First-principles data

formula  space group  system  method  remark  result  measured
SrCaSn  #62  -  DFT-PBE  -  hole conductivity effective mass (directional harmonic mean) 0.351 m0  -
tetragonal SrTiO3  -  -1.2% biaxial strain parallel to (001)  rigid-ion Morse (force field)  doubtful  cell volume per atom 12 Å³/atom  unstrained SrTiO3 (I4/mcm): volume 11.84 Å³/atom (diffraction)
ordered In0.5Ga0.5Sb  #156  -  DFT-PBE  -  formation energy -0.1 eV per atom  -
TaGe  #216  -  DFT-PBE  -  ρ_calc 8.409 g/cm3; mean nearest-neighbour distance 2.534 angstrom; lattice parameter a 5.851 angstrom; average distance from the Ta site to its 4 nearest neighbors 2.534 angstrom  -
wurtzite AlP  P63mc  -  r2SCAN+rVV10  -  cell volume per atom 20 Å³/atom  -
ordered In0.5Al0.5P0.5Sb0.375As0.125  #160  -0.5% biaxial strain parallel to (0001)  PET-MAD-S 1.6 (machine-learned potential)  -  wavenumber of the lowest-lying optical phonon at the Brillouin zone centre (negative if imaginary) 40.81 cm-1  -
GeSe  -  sheet  optB88-vdW  doubtful: it relaxed to a cell whose proportions differ from the given one's by over 8%  mean 2D Young's modulus 24.60 N/m  -
LiBr  -  2D slab  vdW-DF  -  computed bandgap 5.6 eV  -